LaWF6 (space group Fm-3m) was studied in DFT (r2SCAN) (remark: without LO-TO splitting), where its highest zone-center phonon frequency equals 552 cm-1.
Within DFT (PBEsol), L12 TiPd3 (space group Pm-3m) (-0.75% biaxial strain in the (111) plane) (remark: doubtful: the average over energy may be far from the value at the Fermi level itself, and can even change the other way) is found to have a density of states within about 0.2 eV of the Fermi level of 0.539 states/eV per atom.
Within MS-PBEl, RuCo2GeSi2 (space group P4mm) is found to have a calculated band gap of 0.00 eV.
Within DFT (r2SCAN), Hf2 O8 Pb1 Si1 (space group No. 35) is found to have a lowest optical phonon at the zone centre (negative if imaginary) of 68.94 cm⁻¹, a mean lattice thermal conductivity at 300 K of 7.827 W/(m K) and a mean lattice thermal conductivity at 300 K with a single isotope of each element of 7.846 W/(m K).
Within rVV10+SOC, Hf1 Se2 Te2 V1 (space group No. 187) is found to have a net magnetic moment of 0.19 μB/atom.
Within hybrid DFT (HSE06), Ca1 Co1 O6 Pt1 (space group No. 149) (in the unit cell of CaIrPtO6) is found to have a net magnetic moment of 0.33 μB/atom.
S3 Sr1 (space group No. 113) was studied in hybrid DFT (HSE06), where its lattice constant a equals 6.737 Å, its lattice constant c equals 3.967 Å, its density equals 3.390 g/cm³ and its mean distance to the nearest neighbour equals 2.320 Å.
Within SCAN, La1 O4 Rb2 Y1 (space group No. 10) is found to have a calculated band gap of 3.57 eV.
rutile-type IrO2 was studied in hybrid DFT (HSE06), where its density of states within about 0.4 eV of the Fermi level equals 0.353 states/eV per atom.
Within PET-OMAD-S (machine-learned potential), scheelite LuVO4 is found to have a volume of 11.3 Å³/atom. In the lab, LuVO4 (I41/amd) shows a volume of 12.80 Å³/atom (298 K, diffraction).
Al1 B1 N2 (space group No. 8) ((001)-plane biaxial strain: +1.5%) was studied in r²SCAN+rVV10 (remark: without LO-TO splitting), where its highest zone-center phonon frequency equals 1121 cm-1.
Within DFT-LDA, Ca2ScO3 (space group Immm) is found to have a calculated band gap of 0.00 eV.
Within r²SCAN+D3(BJ), Al1 As3 B1 Ga1 (space group No. 156) is found to have a formation energy of -0.18 eV/atom.
Nb1 Ti1 Zn6 Zr4 (space group No. 139) was studied in DFT (r2SCAN), where its volume equals 17.4 Å³/atom.
Within GFN1-xTB (tight binding), Pb1 Te1 (space group No. 194) ((11-20)-plane biaxial strain: -2.4%) is found to have a lowest optical phonon at the zone centre (negative if imaginary) of 58.25 cm⁻¹.
Within DFT (PBEsol), I1 Li6 N1 O5 (space group No. 216) is found to have a formation energy of -1.45 eV/atom.
Ga2 La3 Zn1 (space group No. 123) was studied in hybrid DFT (HSE06), where its density of states within about 0.2 eV of the Fermi level equals 0.609 states/eV per atom, its shear modulus (Hill average) equals 30.08 GPa, its Young's modulus (Hill average) equals 75.60 GPa, its elastic constant C11 equals 78.93 GPa, its elastic constant C12 equals 33.12 GPa and its elastic constant C13 equals 40.68 GPa.
Au2 Be1 Ge1 O4 (space group No. 82) was studied in hybrid DFT (HSE06), where its volume equals 12.0 Å³/atom.
TiNbGaAl (space group Pmmm) was studied in HISS, where its volume equals 15.9 Å³/atom.
Within GAM, In1 Ni1 Ru1 Sc1 (space group No. 216) is found to have a density of states within about 0.2 eV of the Fermi level of 0.404 states/eV per atom, a mean Fermi velocity of 3.519 10⁵ m/s, a shear modulus (Hill average) of 69.50 GPa, a Young's modulus (Hill average) of 175.5 GPa, an elastic constant C11 of 188.1 GPa and an elastic constant C12 of 90.62 GPa.
Within r²SCAN+D3(BJ)-ATM, K2PdF3Cl (space group Amm2) is found to have a lowest optical phonon at the zone centre (negative if imaginary) of 69.04 cm⁻¹, a mean electronic relative permittivity of 2.542 and a long-wavelength refractive index (mean over directions) of 1.595.
Hf1 Se3 Te1 W1 (space group No. 156) (in the unit cell of WTiSe3Te) was studied in rVV10, where its mean distance to the nearest neighbour equals 2.692 Å and its mean distance from the Hf site to its 6 nearest neighbours equals 2.793 Å.
Within DFT (PBEsol), Ga1 Pt1 Rh2 (space group No. 123) is found to have a lowest optical phonon at the zone centre (negative if imaginary) of 112.6 cm⁻¹.
Li8PoTe3 (space group Pm-3m) was studied in r²SCAN+rVV10, where its energy of mixing from Li2Po and Li2Te in the Fm-3m structure equals 2.525 meV/atom.